Computed values

With LAK, we obtain for La3TiAl2O9 (Cmmm) a net moment of 0.07 μB/atom. Calculations on Ni3Co3FeMn (R-3m, No. 166) ((0001) in-plane biaxial strain of -0.8%) with PBEsol yield a net moment of 1.37 μB/atom. Experimentally, RuSrO3 (GdFeO3-type orthorhombic perovskite, Pnma) has a saturation moment per atom of 0.32 μB (approximate). Calculations on RuSrO3 (I4/mcm, No. 140) with HSE06+D3(BJ)-ATM yield a net moment of 0.40 μB/atom. With PBEsol, we obtain for a nanosheet of VSe2 a net moment of 0.33 μB/atom. With r2SCAN+rVV10, we obtain for Cr2NbHf2N5 (R3m, No. 160) ((0001) in-plane biaxial strain of -3%) a net moment of 0.49 μB/atom. Calculations on V3MnLi2O8 (P6_3mc, No. 186) with r2SCAN yield a net moment of 0.57 μB/atom. With SCAN, we obtain for H2MnFeO4 (Pmc2_1, No. 26) (external pressure of 2 GPa) a net moment of 0.12 μB/atom. As measured, unstrained Fe0.3333Co0.3333Ni0.3333 (alloy, Fm-3m) has a saturation moment per atom of 1.7 μB (5 K, SQUID magnetometry). With LDA, we obtain for NiCoFe (P3m1, No. 156) (ε_[0001] = +1%, uniaxial) a net moment of 1.43 μB/atom. Experimentally, Co (Fm-3m) has a saturation moment per atom of 1.7 μB (close-packed cubic). With WC, we obtain for Co (Fm-3m, No. 225) a net moment of 1.66 μB/atom. With r2SCAN, we obtain for CoBaS2 (P4/nmm, No. 129) a net moment of 0.42 μB/atom. Calculations on CrCaLiF6 (P-31c, No. 163) with PBE+U yield a net moment of 0.33 μB/atom. With PBE+D4, we obtain for tolbachite (CuCl2) a net moment of 0.33 μB/atom. Calculations on RuTaO4 (Cmmm) with LDA yield a net moment of 0.12 μB/atom. Calculations on RuTiSr2O6 (I4/m, No. 87) with PBE yield a net moment of 0.20 μB/atom. Calculations on Mn3CuAs2 (P4mm) with PBEsol yield a net moment of 1.11 μB/atom. With AM05, we obtain for SnInCu3Ni3 (Pmm2, No. 25) (cell parameters taken from Ni3Au3InSn) a net moment of 0.05 μB/atom.